We ran r²SCAN+rVV10 on the (100) In₃AlSb₄ surface (space group P4̄3m) (terminated by a half layer of In, with 2 Sb beneath, from the bulk band edges) and found that its ionization potential is 4.58 eV.
When the (001) surface of La3AsO3 (space group C2/m) (ending in O over La, from the bulk band edges) is calculated with DFT-HSE06, the ionization potential is 2.63 eV.
We ran DFT-r2SCAN on the (101̄0) β-molybdenum disilicide surface (terminated by a half layer of Si, with Si beneath, from the bulk band edges) and found that its ionization potential is 4.34 eV.
When the (101) Ba₄WN₄Cl₂ surface (space group P2₁/m) (terminated by Cl (out of BaCl), with a half layer of Ba, Ba (out of BaCl) and BaN₂Cl beneath, from the bulk band edges) is calculated with r²SCAN+rVV10, the ionization potential is 3.55 eV.
We ran DFT-r2SCAN on the (110) YBi(AsO₄)₂ surface (space group I4̄m2) (terminated by 2 O, with BiAs beneath, from the bulk band edges) and found that its ionization potential is 7.77 eV.
When the (001) Ag₂Al₂Te₃Se surface (space group C2) (Te-terminated, with Al beneath, from the bulk band edges) is calculated with DFT-HSE06, the ionization potential is 5.86 eV.
When the (110) CuZn₂GaTe₄ surface (space group I4̄2m) (Zn₂Te₂-terminated, with CuGaTe₂ beneath, from the bulk band edges) is calculated with r²SCAN+rVV10, the ionization potential is 5.02 eV.
When the (101̄0) Cd₂TeSe surface (space group P3m1) (CdSe-terminated, with CdTe beneath, from the bulk band edges) is calculated with r²SCAN+rVV10, the ionization potential is 5.53 eV.
When the (100) surface of SrMgSbF (space group P4/nmm) (ending in SrMgSbF over SrMgSbF, from the bulk band edges) is calculated with DFT-r2SCAN, the ionization potential is 3.94 eV.
When the (10-11) surface of Ca4RuO6 (space group R-3c) (ending in O over 2 Ca, from the bulk band edges) is calculated with DFT-HSE06, the ionization potential is 3.35 eV.
When the (101) chalcopyrite zinc tin phosphide surface (space group I4̄2d) (terminated by a half layer of P, with Zn beneath, from the bulk band edges) is calculated with DFT-HSE06, the ionization potential is 5.16 eV. Measurements on ZnSnP2 (I-42d) find an ionisation energy of 5.2 eV.
When the (001) CdZnSi₂As₄ surface (space group I4̄) (terminated by a half layer of As, with ZnSi beneath, from the bulk band edges) is calculated with DFT-HSE06, the ionization potential is 5.69 eV.
When the (101) Pb(AsF₆)F surface (space group P1̄) (F-terminated, with Pb and F beneath, from the bulk band edges) is calculated with DFT-HSE06, the ionization potential is 8.91 eV.
When the (001) Sb₄(P₂Se₆)₃ surface (space group P2₁/c) (Se-terminated, with Se beneath, from the bulk band edges) is calculated with DFT-HSE06, the ionization potential is 6.08 eV.
We ran DFT-HSE06 on the (100) tin(IV) fluoride surface (space group I4₁/amd) (F-terminated, with SnF₂ beneath, from the bulk band edges) and found that its ionization potential is 12.84 eV.
We ran r²SCAN+rVV10 on the (011) Ba₂BiAlS₅ surface (space group Pnma) (BaS-terminated, with BiS₂ beneath, from the bulk band edges) and found that its ionization potential is 5.11 eV.
When the (100) half-Heusler ScNiBi surface (space group F4̄3m) (ScBi-terminated, with Ni beneath, from the bulk band edges) is calculated with DFT-r2SCAN, the ionization potential is 3.58 eV.
We ran r²SCAN+rVV10 on the (001) InGaAs₂ surface (space group I4̄2d) (terminated by a half layer of As, with InGa beneath, from the bulk band edges) and found that its ionization potential is 5.14 eV.
We ran DFT-HSE06 on the (201) monoclinic arsenic telluride surface (Te-terminated, with Te and As beneath, from the bulk band edges) and found that its ionization potential is 5.03 eV.
When the (100) surface of PbAl2O4 (space group Ama2) (ending in PbO over AlO, from the bulk band edges) is calculated with DFT-r2SCAN, the ionization potential is 6.60 eV.
We ran DFT-HSE06 on the (100) calcium ferrite surface (space group Pnma) (Ca-terminated, with O beneath, from the bulk band edges) and found that its ionization potential is 5.17 eV.
When the (201̄) Cu₂Al₂Se₃S surface (space group C2) (Se-terminated, with Al beneath, from the bulk band edges) is calculated with DFT-r2SCAN, the ionization potential is 5.38 eV.
We ran DFT-HSE06 on the (010) barium thiosilicate surface (space group Pnma) (terminated by a half layer of S, with Ba₂SiS₂ beneath, from the bulk band edges) and found that its ionization potential is 6.27 eV.
When the (110) AgZn₂AlS₄ surface (space group I4̄2m) (AgAlS₂-terminated, with S beneath, from the bulk band edges) is calculated with DFT-HSE06, the ionization potential is 6.65 eV.
When the (101̄) dithallium tritelluride surface (space group C2/c) (Te-terminated, with Tl beneath, from the bulk band edges) is calculated with r²SCAN+rVV10, the ionization potential is 4.75 eV.
We ran DFT-HSE06 on the (010) BaSrMgAsP surface (space group Cmc2₁) (Ba-terminated, with P beneath, from the bulk band edges) and found that its ionization potential is 2.89 eV.
We ran DFT-HSE06 on the (101) surface of Ca3Ga2N4 (space group C2/c) (ending in Ga over N, from the bulk band edges) and found that its ionization potential is 3.52 eV.
We ran DFT-HSE06 on the (011̄2) BaNi₄O₈ surface (space group R3̄m) (terminated by 2 O, with BaNi₂ beneath, from the bulk band edges) and found that its ionization potential is 5.26 eV.
We ran DFT-HSE06 on the (112) Ag₂CdGeTe₄ surface (space group I4̄) (Te-terminated, with Ag₂CdGe beneath, from the bulk band edges) and found that its ionization potential is 6.13 eV.
We ran r²SCAN+rVV10 on the (001) AgCuIn₂Se₄ surface (space group I4̄) (terminated by a half layer of CuIn, with 2 Se beneath, from the bulk band edges) and found that its ionization potential is 4.63 eV.
We ran DFT-HSE06 on the (10-10) surface of ZnMnS2 (space group P3m1) (ending in ZnS over MnS, from the bulk band edges) and found that its ionization potential is 6.75 eV.
When the (011) lithium thiocyanate surface (space group Pnma) (S-terminated, with Li beneath, from the bulk band edges) is calculated with DFT-r2SCAN, the ionization potential is 6.06 eV.